| Compound | Symmetry | Case | Functional | Remark | Electron affinity [eV] | experiment |
|---|---|---|---|---|---|---|
| RbTlTe | Pnma | (010) surface, 5.1 Å film | BLYP+D3(BJ) | - | 0.63 | - |
| MgZnO2 | Pmc21 | (010) surface, 16.8 Å film | revPBE+D3(BJ) | - | 3.27 | - |
| rock-salt SnSe | Fm-3m | (110) surface, 8.4 Å film | r²SCAN | - | 3.72 | SnSe (orthorhombic (GeS-type, Pnma)): electron affinity 4.03 eV ((100) face, photoemission plus optical absorption) |
| KBiS2 | R-3m | (11-20) surface, 10.4 Å film | GGA-PBEsol | - | 3.21 | - |
| PbSnSSe | R3m, rhombohedral | (11-20) surface, 8.4-Å-thick slab | DFT-LDA | - | 3.71 | - |
| CdO | F-43m, cubic | (110) surface, 7.2-Å-thick slab | GGA-PBE | - | 5.03 | - |
| cubic ZnTe | - | (110) surface, 8.7-Å-thick slab | HSE06@PBE | - | 3.20 | ZnTe (cubic, F-43m): electron affinity 3.53 eV (298 K) |
| SnO2 | P3221, trigonal | (0001) surface, 10.4-Å-thick slab | GGA-PBE | - | 5.51 | SnO2 (P42/mnm): electron affinity 4.5 eV |
| HfO2 | - | (100) film, about 8 Å thick, with S for the outermost O | GGA-PBEsol | - | 5.06 | - |
| NaCl-type AgCl | - | (110) surface, 21.2-Å-thick slab | GGA-PBEsol | - | 4.68 | AgCl (Fm-3m): electron affinity 3 eV |
| InGaP2 | Pmn21, orthorhombic | (110) surface, 7.1-Å-thick slab | GGA-PBEsol | - | 3.47 | - |
| WMoS3Se | Pm, monoclinic | nanosheet, layer number N = 1 | LAK | doubtful | 4.22 | - |
| Cd4HgTe5 | I-4, tetragonal | (100) surface, 20.5-Å-thick slab | r2SCAN+D4 | - | 4.31 | - |
| phenacite-type Ge3N4 | - | (0001) surface, 7.7-Å-thick slab | GGA-PBE | - | 5.03 | - |
| SnSi2Ge3 | I-4m2 | (100) surface, 4.0 Å film, hydrogen-capped | GGA-PBEsol | - | 3.28 | - |
| H2P2ZrO6 | P-3m1, trigonal | nanosheet, layer number N = 1 | GGA-PBEsol | - | 2.37 | - |
| ZrTiS4 | P21/m, monoclinic | (010) surface, 5.5-Å-thick slab | GGA-PBE | - | 5.67 | - |
| PbSnO2 | Pmm2, orthorhombic | nanosheet, 2L | rVV10 | doubtful | 3.45 | - |
| rhombohedral WS2 | - | nanosheet, 2L | r²SCAN | doubtful | 3.88 | - |
| Ga2PSb | - | (11-20) thin film, thickness ~8 Å, As replacing the outermost Sb atoms | HSEsol | - | 3.77 | - |
| ZnHgSSe | P3m1 | (11-20) surface, 4.1 Å film | GGA-PBE | - | 3.93 | - |
| SnGe2SeTe2 | P3m1, trigonal | (11-20) surface, 4.2-Å-thick slab | HSE06@PBE | - | 3.79 | - |
| Cd2AsCl | R3m, rhombohedral | (11-20) surface, 8.8-Å-thick slab | GGA-PBEsol | - | 4.38 | - |
| Ga2TeSe | P-3m1, trigonal | nanosheet, 4L | PBE+D3(BJ) | - | 4.00 | - |